DFT results

FeGa2Al6 in P-62m by r²SCAN+SOC -> magnetic moment per atom 0.04 μB per atom
ordered Sr0.5Ca0.5Mn2Ge2 in Cmmm by PBEsol+SOC -> magnetic moment per atom 1.26 μB per atom
Sr2AlFeO6 in Fm-3m by r2SCAN meta-GGA (remark: not the ground state) -> magnetic moment per atom 0.30 μB per atom
V6CuAu in Pm-3 by LDA+SOC (remark: doubtful) -> magnetic moment per atom 0.00 μB per atom
CrCo2In in I4/mmm by r2SCAN meta-GGA -> magnetic moment per atom 0.89 μB per atom [experiment: CrCo2In (Heusler, Fm-3m): saturation moment per atom 0.275 μB]
antiperovskite Gd3AlC by optB88-vdW+U+SOC -> magnetic moment per atom 4.23 μB per atom
manganese diboride in Cmmm by optB88-vdW (remark: not the ground state) -> magnetic moment per atom 0.63 μB per atom [experiment: MnB2 (AlB2 type, P6/mmm): saturation moment per atom 0.0833 μB (bulk magnetic measurements)]
fct CoPt, +1% uniaxial deformation along [001] by GGA-PBEsol -> magnetic moment per atom 1.11 μB per atom [experiment: unstrained CoPt (P4/mmm): net moment 1.2 μB/atom]
η-trimanganese dinitride, (001) plane strained biaxially by +3% by PBEsol+SOC -> magnetic moment per atom 0.00 μB per atom
Sr3CoO6 in C2/m, on the lattice of Ba3CoO6 by optB86b-vdW -> magnetic moment per atom 0.30 μB per atom
HfRh2Co in P4/mmm by r2SCAN meta-GGA -> magnetic moment per atom 0.60 μB per atom
L12 TiCo3 in Pm-3m by WC -> magnetic moment per atom 0.68 μB per atom
CdNiC2O6 in R-3, (0001) plane strained biaxially by +1% by DFT-LDA -> magnetic moment per atom 0.20 μB per atom
dimanganese nitride in Pnnm by r2SCAN meta-GGA -> magnetic moment per atom 1.67 μB per atom
Co2AlGe in P4/mmm by LDA (VWN) -> magnetic moment per atom 0.23 μB per atom
TiAl3-type VPd3, +2% biaxial strain parallel to (001), zero out-of-plane strain by LDA (VWN) -> magnetic moment per atom 0.10 μB per atom
CoRh in Amm2, with the lattice vectors of FeCo by AM05 -> magnetic moment per atom 0.35 μB per atom
cubic MnV2O4 by r²SCAN+rVV10 (remark: not the ground state) -> magnetic moment per atom 1.29 μB per atom [experiment: saturation moment per atom 0.3 μB (spinel)]
Ba3CaFe2Se9 in P3m1 by PBEsol+SOC (remark: not the ground state) -> magnetic moment per atom 0.00 μB per atom
L12 FePt3 in Pm-3m, +1.6% biaxial strain parallel to (001), zero out-of-plane strain by r2SCAN meta-GGA (remark: not the ground state) -> magnetic moment per atom 1.20 μB per atom [experiment: unstrained FePt3 (disordered, Fm-3m): saturation moment per atom 1 μB (disordered by plastic deformation, 24.9 at.% Fe)]
MnGaSn in I4mm, +1% biaxial strain in the (001) plane by LAK -> magnetic moment per atom 0.00 μB per atom
CaMnSi2O6 in R-3, -3% uniaxial deformation along [11-20] by PBEsol+U -> magnetic moment per atom 0.50 μB per atom
VAl2F4 in I4/mmm by r2SCAN meta-GGA -> magnetic moment per atom 0.33 μB per atom
Cr2MoFe in Fm-3m by PBEsol+SOC (remark: not the ground state) -> magnetic moment per atom 0.52 μB per atom